Calculated properties

r2SCAN run on GeAsSe, Te incorporated on the As sublattice (TeAs) in a sheet, 1 in 12 finished: cell parameter a = 3.892 Å, cell parameter along the b axis = 6.877 Å, thickness between the outermost atoms = 3.478 Å, average of the 3 shortest interatomic distances from the doping site = 2.702 Å, change in the in-plane area per atom = 0.277 %
revPBE0 run on YScTi2O7 in C2, monoclinic, N incorporated on the O sublattice (NO) (site 3 of 4), 14.3% N (remark: doubtful) finished: calculated width of the largest electronic gap close to EF = 2.835 eV
SCAN+rVV10 run on Rb2ZrCl6 in I4/m, tetragonal finished: mean atomic volume = 28 Å3/atom [observed: Rb2ZrCl6 (Fm-3m): volume = 29.29 Å³/atom (diffraction)]
r2SCAN run on (100) FePdNi3 surface in P-1, triclinic, 8.2 Å film finished: magnetization M = 1.2 μ_B/atom
PBEsol run on CaMgAu2 in P4/mmm finished: near-Fermi-level density of states (DOS, window half-width ≈ 0.2 eV) = 0.417 states/eV per atom, ⟨vF⟩ = 7.813 10⁵ m/s, Hill-averaged shear modulus GH = 29.51 GPa, Hill Young's modulus EH = 77.95 GPa, elastic tensor component C11 = 92.65 GPa, elastic tensor component C12 = 59.14 GPa
r²SCAN+D3(BJ) run on InSiTe3 in P-31m, sheet, 2 layers finished: energy of cleavage = 0.3 J m-2
r2SCAN run on Ca2Sn3O8 in C2/m, monoclinic, Ga incorporated on the Sn sublattice (GaSn) (site 1 of 2), 1 in 6 finished: substitution energy = 1.8 eV
HSE06 run on (001) Sc6Rh5Ge surface in Immm, orthorhombic, 13.7 Å film (remark: doubtful: it includes the strain energy of another functional's geometry) finished: surface energy = 1.6 J m-2